First-principles data

formula, symmetry, case, functional, remark, result, measured
cubic MgScPtAu, "F-43m, cubic", -, r2SCAN-L, -, V/N 17.7 Å³ per atom, -
HfZrSiP, R3m, on the lattice of HfZrAsP, HISS, -, calculated energy gap 0.00 eV, -
cubic Cu2O, "Fd-3m, cubic", -, SevenNet-0 (machine-learned potential), -, total-energy difference E − E_Pn-3m 181.2 meV per atom, -
SnIn2Te4, R-3m, -, rVV10, -, calculated energy gap 0.00 eV, -
rhombohedral Se, "R-3, rhombohedral", at 4 GPa, PET-MAD-S 1.6+D3(BJ) (machine-learned potential), -, V/N 23.1 Å³ per atom, Se (R-3) at ambient pressure: volume 27.51 Å³/atom (diffraction)
Bi2ScInO, P4/mmm, -, optB88-vdW, -, V/N 24.0 Å³ per atom, -
hexagonal ScPdSi, "P-6m2, hexagonal", -, LDA, -, calculated energy gap 0.00 eV, "ScPdSi (Pnma): band gap 0 eV (a metal, no gap)"
orthorhombic SiS2, -, -, r2SCAN+D3(BJ), -, V/N 24.1 Å³ per atom, volume 24.96 Å³/atom (diffraction)
CeNI, P4/nmm, -, HSE06+D3(BJ), -, calculated energy gap 2.24 eV, -
rhombohedral NaLi2P, "R3m, rhombohedral", -, SG4, -, heat of formation -0.47 eV/atom, -
hexagonal TaHf2AlB8, "P6/mmm, hexagonal", -, HSE06, doubtful: it includes the strain energy of another functional's geometry, heat of formation -0.71 eV/atom, -
rhombohedral RbCrS2, "R3m, rhombohedral", -, revTPSS, -, highest spin moment of any atom 2.999 Bohr magnetons, -
tetragonal MgBeGe2P4, "I-4, tetragonal", ε_biax = -2.4% in the (001) plane, PBEsol, -, lowest optical phonon frequency at Γ (imaginary shown as negative) 103.4 cm⁻¹, -
trigonal ordered Hg0.25Zn0.75S, "P3m1, trigonal", -, PET-OMAD-S (machine-learned potential), -, "direction-averaged lattice contribution to the thermal conductivity at 300 K 3.461 W/m-K; κ_L (⊥ c, 300 K) 4.345 W/m-K; c-axis component of the lattice thermal conductivity tensor at 300 K 1.691 W/m-K; average lattice thermal conductivity of the isotopically pure crystal at 300 K 3.612 W/m-K", -
tetragonal ordered Ge0.5Sn0.5PbC, "I-4m2, tetragonal", -, PBEsol, -, theoretical density 8.054 g/cm^3; mean nearest-neighbour distance 2.348 angstrom; a 3.628 angstrom; cell length c 19.73 angstrom; average distance from the Pb site to its 2 nearest neighbors 2.293 angstrom, -
Ir2PdLi3, Cmmm, on the lattice of Ir2PdZn3, LDA, -, mean density of states in a window of roughly ±0.2 eV centred on E_F 0.903 states/eV per atom, -